Relaxed structures from a DFT study of Be on Ga's site in ZnInGaO4 (R3m)

They can include metastable forms and reference structures, such as a clean host or a free molecule. Learned potentials proposed many of the starting structures, and made any amorphous part.

A periodic cell (BeGa8In9O36Zn9, charge +1, net moment 2 μB), relaxed in HSE06 with forces of up to 0.29 eV/Å left:
63
Lattice="-4.966 -8.6013 0 4.966 -8.6013 0 -1.6553 -4.7785 8.5883" pbc="T T T"
Zn -0.002 -17.204 0.028
Zn -1.646 -14.331 0.022
Zn 1.654 -8.615 0.021
O 1.636 -12.414 0.169
O -3.302 -9.565 0.55
O 0.015 -15.285 0.575
O -1.606 -12.382 0.623
O -0.014 -9.623 0.622
O 3.31 -9.577 0.575
O -1.659 -6.704 0.56
O 1.655 -6.692 0.551
O 0.008 -3.817 0.56
O -0.008 -17.2 2.512
Ga 0.054 -15.23 2.526
O -1.66 -14.345 2.507
O 1.682 -14.114 2.463
Ga -1.7 -12.462 2.547
O 0.255 -11.619 2.547
O 3.129 -11.607 2.463
O -3.342 -11.48 2.52
Ga -3.319 -9.555 2.522
Ga 3.282 -9.638 2.525
Ga 0.008 -9.502 2.546
O -1.663 -8.571 2.52
O 1.66 -8.595 2.507
Ga 1.647 -6.687 2.519
Ga -1.695 -6.619 2.529
O -0.006 -5.732 2.5
Ga -0.084 -3.827 2.529
Be 1.776 -12.497 2.949
O -1.604 -12.383 4.45
O -0.012 -9.626 4.448
O -1.662 -18.201 4.457
O -3.321 -15.288 4.471
O 0.032 -15.267 4.458
O -4.998 -12.415 4.48
O 1.62 -12.406 4.525
O -3.303 -9.564 4.475
O -1.68 -6.67 4.48
In -0.001 -17.205 5.484
In -1.653 -14.326 5.498
In -3.319 -11.47 5.526
In -1.659 -8.597 5.524
In 1.648 -8.612 5.497
In -0.008 -5.731 5.547
In 1.647 -14.331 5.58
In 3.301 -11.465 5.582
In -0.003 -11.469 5.658
O -1.662 -16.245 6.54
O -3.294 -13.375 6.586
O -0.034 -13.4 6.632
O -4.966 -10.503 6.585
O -1.672 -10.504 6.605
O 1.654 -10.476 6.632
O -3.32 -7.651 6.582
O 0.004 -7.666 6.585
O -1.662 -4.775 6.623
Zn -1.727 -16.207 8.468
Zn -3.317 -13.383 8.576
Zn -4.956 -10.597 8.559
Zn -1.663 -10.511 8.586
Zn -3.233 -7.615 8.555
Zn -0.002 -7.643 8.576

A periodic cell (BeGa8In9O36Zn9, charge +1, net moment 2 μB), relaxed in DD-RSH-CAM with forces of up to 0.16 eV/Å left:
63
Lattice="-4.966 -8.6013 0 4.966 -8.6013 0 -1.6553 -4.7785 8.5883" pbc="T T T"
Zn -0.002 -17.205 0.033
Zn -1.655 -14.328 0.039
Zn 1.647 -8.609 0.037
Zn -3.295 -5.83 0.005
Zn -0.017 -5.727 0.039
Zn -1.567 -2.836 0.001
O 1.64 -12.417 0.12
O 0.005 -15.295 0.571
O -1.64 -12.406 0.585
O -3.309 -9.561 0.56
O -0.009 -9.584 0.584
O 3.314 -9.565 0.573
O -1.656 -6.72 0.583
O 1.654 -6.692 0.567
O 0.021 -3.81 0.584
O 1.673 -14.128 2.421
O 3.135 -11.593 2.426
O -0.004 -17.203 2.519
Ga 0.048 -15.233 2.527
O -1.642 -14.329 2.52
Ga -1.571 -12.419 2.545
O 0.228 -11.603 2.508
O -3.293 -11.485 2.543
Ga -3.302 -9.565 2.531
Ga 0.037 -9.637 2.545
Ga 3.281 -9.631 2.529
O -1.634 -8.613 2.542
O 1.655 -8.62 2.521
Ga 1.655 -6.692 2.525
Ga -1.687 -6.647 2.532
O -0.006 -5.732 2.509
Ga -0.056 -3.821 2.533
Be 1.697 -12.451 2.769
O 1.692 -12.452 4.425
O -1.662 -18.21 4.473
O -3.322 -15.286 4.462
O 0.038 -15.263 4.472
O -5.028 -12.398 4.479
O -1.597 -12.385 4.497
O -3.314 -9.557 4.486
O -0.007 -9.629 4.498
O -1.708 -6.653 4.477
In -0.003 -17.201 5.489
In -1.664 -14.324 5.494
In -3.325 -11.464 5.508
In -1.667 -8.593 5.507
In 1.64 -8.601 5.494
In -0.014 -5.728 5.517
In 1.632 -14.391 5.638
In 3.346 -11.421 5.644
In -0.083 -11.42 5.715
O -1.67 -16.239 6.527
O -3.319 -13.37 6.564
O 0 -13.363 6.603
O -4.951 -10.496 6.603
O -1.715 -10.478 6.63
O 1.641 -10.521 6.604
O -3.319 -7.666 6.6
O -0.013 -7.645 6.564
O -1.698 -4.754 6.581
Zn -1.748 -16.196 8.512
Zn -4.957 -16.247 8.581
Zn -3.308 -13.392 8.581
